Computed values

GeSi<sub>5</sub> in Imm2, +2% uniaxial strain along [001] | GFN1-xTB (tight binding) | min. optical phonon freq. at Γ (imag. as negative): 101.3 cm⁻¹
AgAsO<sub>2</sub> in P4mm, at 1.5 GPa | PET-OMAD-S (machine-learned potential) | min. optical phonon freq. at Γ (imag. as negative): -104.8 cm⁻¹
MoS2, sheet | rSCAN | ionization potential: 6.16 eV
NiFe<sub>4</sub> in Fmmm, -1% biaxial strain in the (001) plane | DFT (PBEsol) | magnetic moment per atom: 1.88 μB/atom; vs measured: unstrained Fe0.8Ni0.2 (alloy): saturation moment per atom = 2.22 μB
GaFe<sub>3</sub>Mo<sub>3</sub>Ge in Pm | r2SCAN meta-GGA | magnetic moment per atom: 0.88 μB/atom
cubic ZrBaO<sub>3</sub> in Pm-3m, +2% biaxial strain in the (111) plane | optB88-vdW | calculated smallest direct gap: 3.125 eV; vs measured: unstrained ZrBaO3 (cubic perovskite, Pm-3m): smallest direct gap = 5.3 eV (Γ-Γ)
NbBi<sub>2</sub>NaO<sub>6</sub> in P4mm | GW (G₀W₀@PBE) | calculated smallest direct gap: 2.739 eV
ordered W<sub>0.5</sub>Mo<sub>0.5</sub>SSe in P-6m2 | DFT-LDA | calculated E<sub>g</sub>: 0.58 eV; vs measured: W0.5Mo0.5SSe (alloy, P63/mmc): optical gap = 1.74 eV (nanostructure, UV-Vis absorbance)
LiCuVO4 in Imma, -4.5% biaxial strain in the (010) plane | DFT (PBEsol) (remark: doubtful) | lattice strain Δd/d<sub>0</sub> of the (010) planes: 3.541 %
ReW<sub>3</sub>S<sub>2</sub>Se<sub>6</sub> in P3m1 | PBE+D3(BJ) | DOS near E<sub>F</sub> (about ±0.4 eV): 0.242 states/eV per atom
HgCs<sub>2</sub>Se in P4/mmm, P4/mmm order with 33% unlike pairs | DFT (PBEsol) | atomic volume: 38.6 Å3/atom
Ag<sub>2</sub>Mg in Immm, -2.25% uniaxial strain along [001] | PET-MAD-S 1.6 (machine-learned potential) | E<sub>strain</sub>: 1.450 meV atom⁻¹ | tension-positive uniaxial stress: -1.221 GPa
Se in P3<sub>1</sub>21 | PBE+D4 | atomic volume: 24.3 Å3/atom; vs measured: volume = 27.10 Å³/atom (diffraction)
NiFeB<sub>2</sub> in P2/c | DFT (PBEsol) | DOS near E<sub>F</sub> (about ±0.4 eV): 0.528 states/eV per atom | spin polarisation in the vicinity of the Fermi level: -19.93 % | largest single-site spin moment (m<sub>max</sub>): 0.316 μ_B | energy per atom referenced to the I-4m2 atomic arrangement: -11.87 meV atom⁻¹
cubic SnMg<sub>2</sub>, at 6 GPa | PET-OMat-S (machine-learned potential) | atomic volume: 23.4 Å3/atom; vs measured: SnMg2 (Fm-3m) at ambient pressure: volume = 25.73 Å³/atom (diffraction)
Al<sub>4</sub>N<sub>3</sub>P in Pm, +0.5% biaxial strain in the (001) plane | DFT (PBE) | atomic volume: 12.8 Å3/atom
Sr2CuO3 in Immm, on the lattice of Ca2CuO3 | PW91 | calculated E<sub>g</sub>: 0.00 eV; vs measured: unstrained Sr2CuO3 (single-chain cuprate, Immm): band gap = 1.5 eV
Zr<sub>2</sub>BiLiSe<sub>6</sub> in Pmm2, at 1.5 GPa | optB88-vdW | calculated smallest direct gap: 0.878 eV
ZnPdW<sub>6</sub> in P4/mmm | DFT (PBE) | unit-cell edge length a: 4.028 Å | unit-cell edge length c: 7.722 Å | mass density: 16.90 g/cc | mean NN distance: 2.783 Å | min. Zn–1NN distance: 2.776 Å | longest Zn–X distance (X = first-shell neighbor): 2.848 Å
ordered Sc<sub>0.25</sub>Al<sub>0.75</sub>N in C2/m | GLLB-SC | reciprocal of the direction-averaged inverse hole effective mass: 0.580 m_e
ordered MgS<sub>0.5</sub>Se<sub>0.5</sub> in P-4m2, +2.4% biaxial strain in the (001) plane | DFT (PBE) | E<sub>strain</sub>: 3.893 meV atom⁻¹ | average in-plane stress (tensile positive): 1.021 GPa
TiCu<sub>2</sub>Ag in F-43m | DFT-LDA | atomic volume: 13.6 Å3/atom
ordered Mo<sub>0.5</sub>W<sub>0.5</sub>S<sub>2</sub> in P2<sub>1</sub>/c, at 5 GPa | DFT (PBE) (remark: doubtful) | DOS near E<sub>F</sub> (about ±0.4 eV): 0.836 states/eV per atom | largest single-site spin moment (m<sub>max</sub>): 1.159 μ_B
WTiN in P3m1 | PET-OMat-S (machine-learned potential) | formation energy: -0.81 eV/atom
27R-SiC in R3m, +1% uniaxial strain along [1-100] | GFN1-xTB (tight binding) | electron effective mass m*: 0.58 m_e; vs measured: unstrained SiC (α, wurtzite, P63mc): electron mass = 0.6 m_e
SnGe3 in C2/m | DFT (PBE) | atomic volume: 27.2 Å3/atom
MnCdGeO<sub>4</sub> in Imma, +2.4% biaxial strain in the (001) plane | MACE-MPA-0 (machine-learned potential) | E<sub>strain</sub>: 6.318 meV atom⁻¹ | average in-plane stress (tensile positive): 3.294 GPa
Ag<sub>3</sub>LiCl<sub>4</sub> in C2/m | DFT (PBE) | min. optical phonon freq. at Γ (imag. as negative): 39.03 cm⁻¹
ordered Sc<sub>0.5</sub>Al<sub>0.5</sub>N in P3m1, +1.5% uniaxial strain along [0001] | GW (G₀W₀@PBE) | calculated smallest direct gap: 4.386 eV
Ag<sub>3</sub>Li<sub>3</sub>I<sub>5</sub>Br in P3m1 | r2SCAN meta-GGA (remark: doubtful: it includes the strain energy of another functional's geometry) | formation energy: -0.95 eV/atom
ordered InSe<sub>0.5</sub>S<sub>0.5</sub> in P-6m2 | PBE+D3(BJ) | mean NN distance: 2.598 Å | unit-cell edge length a: 3.956 Å | average distance from the In site to its 4 nearest neighbors: 2.647 Å
D022 Ni<sub>3</sub>V, +1% uniaxial strain along [001] | PET-OMat-S (machine-learned potential) | E<sub>strain</sub>: 0.646 meV atom⁻¹ | tension-positive uniaxial stress: 1.833 GPa